Computed values

compound	space group	system	functional	remark	result	lab value
Ge1 Si1 Ti1(100) surface	Fdd2	film thickness 3.7 Å	LDA	-	mean density of states in a window of roughly ±0.2 eV centred on EF 0.627 states/eV per atom	-
calcium pernitride(100) surface	I4/mmm	film thickness 5.4 Å	PBE+D3	-	mean density of states in a window of roughly ±0.2 eV centred on EF 0.648 states/eV per atom	-
Co1 Ni1 Se4(110) surface	P2/m	film thickness 5.8 Å	PBEsol	-	mean density of states in a window of roughly ±0.2 eV centred on EF 0.792 states/eV per atom	-
C1 N2 Ti3(10-10) surface	P-3m1	film thickness 10.5 Å	PBE	-	mean density of states in a window of roughly ±0.2 eV centred on EF 0.406 states/eV per atom	-
C2 Ge1 Si3(100) surface	I-4m2	film thickness 6.5 Å	PBE	-	mean density of states in a window of roughly ±0.2 eV centred on EF 0.195 states/eV per atom	-
MnBi	P63/mmc	-	rev-vdW-DF2	-	mean density of states in a window of roughly ±0.2 eV centred on EF 0.515 states/eV per atom; avg. Fermi velocity vF 5.199 10⁵ m/s; spin polarisation in the vicinity of the Fermi level 1.93 %; highest spin moment of any atom 3.434 Bohr magnetons	ordered moment 4.18 μB (for Mn, 10 K, neutron powder diffraction)
C6 Ti5 W1(100) surface	C2/m	film thickness 12.8 Å	r²SCAN	-	mean density of states in a window of roughly ±0.2 eV centred on EF 0.210 states/eV per atom	-
Ge1 Mn3(111) surface	Pm-3m	film thickness 6.2 Å	PBEsol	-	mean density of states in a window of roughly ±0.2 eV centred on EF 1.431 states/eV per atom; spin polarisation in the vicinity of the Fermi level 1.44 %; highest spin moment of any atom 1.926 Bohr magnetons	-
calcium subnitride(11-20) surface	R-3m	film thickness 8.9 Å	LDA	-	mean density of states in a window of roughly ±0.2 eV centred on EF 0.348 states/eV per atom	-
delta′-LiAl3(111) surface	Pm-3m	film thickness 11.6 Å	PBE+D3(BJ)	-	mean density of states in a window of roughly ±0.2 eV centred on EF 0.418 states/eV per atom	-
Pt3 Se4 Te2	P3m1	-	PBE+D3(BJ)	-	mean density of states in a window of roughly ±0.2 eV centred on EF 0.328 states/eV per atom	-
Ag1 Au1	-	(11-20)-oriented film, approx. thickness: 9 Å, orientation: {110} (parent cubic basis)	PBE	-	mean density of states in a window of roughly ±0.2 eV centred on EF 0.319 states/eV per atom	-
Hf1 Si2 Zr1(010) surface	Pmc2_1	film thickness 10.6 Å	PBE	-	mean density of states in a window of roughly ±0.2 eV centred on EF 0.656 states/eV per atom	-
platinum dibismuthide(100) surface	I4/mmm	film thickness 5.1 Å	PBE	-	mean density of states in a window of roughly ±0.2 eV centred on EF 0.513 states/eV per atom	-
rock-salt titanium(III) nitride	Fm-3m	-	rev-vdW-DF2	-	mean density of states in a window of roughly ±0.2 eV centred on EF 0.399 states/eV per atom; avg. Fermi velocity vF 7.325 10⁵ m/s	-
Co1 Ni3(0001) surface	P6_3/mmc	film thickness 8.0 Å	LDA	-	mean density of states in a window of roughly ±0.2 eV centred on EF 1.444 states/eV per atom; spin polarisation in the vicinity of the Fermi level -75.27 %; highest spin moment of any atom 1.712 Bohr magnetons	-
Ni	Fm-3m	(111) surface, 10.2 Å film	PBEsol	-	mean density of states in a window of roughly ±0.2 eV centred on EF 1.820 states/eV per atom; spin polarisation in the vicinity of the Fermi level -80.83 %; highest spin moment of any atom 0.701 Bohr magnetons	-
Al1 Ga3 La2 Ni2	Cmmm	-	PW91	-	mean density of states in a window of roughly ±0.2 eV centred on EF 0.748 states/eV per atom	-
Ge1 Pt3(010) surface	C2/m	film thickness 3.9 Å	PBEsol	-	mean density of states in a window of roughly ±0.2 eV centred on EF 0.786 states/eV per atom	-
fcc elemental ruthenium	-	-	r²SCAN	-	mean density of states in a window of roughly ±0.2 eV centred on EF 1.020 states/eV per atom; avg. Fermi velocity vF 7.173 10⁵ m/s	-
Fe2CoNi	Pmmm	-	PBEsol	-	mean density of states in a window of roughly ±0.2 eV centred on EF 1.005 states/eV per atom; avg. Fermi velocity vF 2.928 10⁵ m/s; spin polarisation in the vicinity of the Fermi level -66.89 %; highest spin moment of any atom 2.614 Bohr magnetons	-
Mo1 Si4 W1(100) surface	C2/m	film thickness 7.8 Å	PBE	-	mean density of states in a window of roughly ±0.2 eV centred on EF 0.514 states/eV per atom	-
B4 Co2 Mo1	Immm	-	PBE	-	mean density of states in a window of roughly ±0.2 eV centred on EF 0.277 states/eV per atom	-
Ge2 Ni2 Sr1	I4/mmm	-	PBE	-	mean density of states in a window of roughly ±0.2 eV centred on EF 0.638 states/eV per atom	-
D023 hafnium trialuminide(100) surface	I4/mmm	film thickness 5.9 Å	r²SCAN	-	mean density of states in a window of roughly ±0.2 eV centred on EF 0.524 states/eV per atom	-
columbium carbide	-	(001)-oriented film, ≈9 Å thick, Nb → Hf substitution at the outermost Nb sites	LDA	-	mean density of states in a window of roughly ±0.2 eV centred on EF 0.278 states/eV per atom	-
MoPI	P63mc	sheet, 1 layer	r2SCAN+rVV10	doubtful: the average over energy may be far from the value at the Fermi level itself, and can even change the other way	mean density of states in a window of roughly ±0.2 eV centred on EF 1.117 states/eV per atom	-
TiNiSi-type MnCoSi(010) surface	-	film thickness 7.2 Å	LDA	-	mean density of states in a window of roughly ±0.2 eV centred on EF 0.768 states/eV per atom; spin polarisation in the vicinity of the Fermi level -30.14 %; highest spin moment of any atom 3.390 Bohr magnetons	-
titanium disulphide	P-3m1	freestanding sheet, 1L	LDA	doubtful	mean density of states in a window of roughly ±0.2 eV centred on EF 0.178 states/eV per atom	-
Co2 Ge1 La1(11-20) surface	R-3m	film thickness 8.1 Å	r²SCAN	-	mean density of states in a window of roughly ±0.2 eV centred on EF 1.051 states/eV per atom	-
hexagonal GeSb2Te4	R-3m	(10-11) surface, 3.7 Å film	PBE	doubtful	mean density of states in a window of roughly ±0.2 eV centred on EF 0.516 states/eV per atom	-
C1 N2 Ti1 W2(11-20) surface	P-6m2	film thickness 5.7 Å	PBEsol	-	mean density of states in a window of roughly ±0.2 eV centred on EF 0.687 states/eV per atom	-